DFT results

compound  symmetry  system  method  remark  calculated Eg [eV]  observed
CdAlGeN3  #4  -  r2SCAN  -  2.10  -
InAlTe2  Cc  -  PBEsol  -  0.17  -
boron nitride (BN)  #42  applied [001]–[010] shear of +5.4%  LDA  -  3.30  unstrained BN (hexagonal (h-BN), P63/mmc): band gap 5.8 eV (reflection)
In4AlSb5  #44  -  r2SCAN  -  0.37  -
Mg2Cl3Br  #25  -  MGGAC  -  5.62  -
BaSO3  P21/m  on the lattice of BaSeO3  DD-r2SCANH  -  7.58  -
Pb2SSe  #115  -  PBEsol  -  0.51  PbS0.5Se0.5 (alloy, Fm-3m): band gap 0.33 eV (300 K)
LiScPtSn  F-43m  +2% biaxial strain in the (001) plane  vdW-DF  -  0.68  -
alpha-quartz silicon dioxide  #154  +2% biaxial strain parallel to (0001)  HSE06  -  7.68  unstrained SiO2 (quartz, P3121): band gap 9.0 eV (approximate)
Hf3S  #167  -  HSE12s+SOC  -  0.00  -
CsLaSe2  #164  -  HSE06  -  3.08  -
Cd2Sn4Se5Te  P3m1  on the lattice of Pb2Sn4Se5Te  HSE06  -  0.70  -
Ba2MgS2Cl2  I4/mmm  -  TPSSh  -  3.33  -
CsIrSe2  #194  -  B3LYP  -  2.26  -
cesium peroxide (CsO)  #64  +1.5% axial strain in the [010] direction  HSE06  -  3.26  -
CuHg2GaS4  #82  -  HSE06  -  1.02  -
AgMnAlTe3  Cm  -  HSE06  not the ground state  1.42  -
Na2CaCl4  #65  -  HISS+SOC  -  7.44  -
Na2LiH3I2ClBr3  #1  -  DD-RSH-CAM+SOC  -  6.48  -
MgHg4S4Se  R3m  -1.6% biaxial strain in the (0001) plane  HISS  -  1.21  -
zinc silicate (Zn2SiO4)  #121  -  HSE06  -  4.59  Zn2SiO4 (willemite, R-3): band gap 5.4 eV
A15 Nb3Au  -  -0.5% biaxial strain parallel to (110)  HSE06  -  0.00  unstrained Nb3Au (A15, Pm-3n): band gap 0 eV (a metal, no gap)
Re3Ag  #65  -  LDA  -  0.00  -
IrAsTe  #198  -  mBJ+SOC  -  1.11  -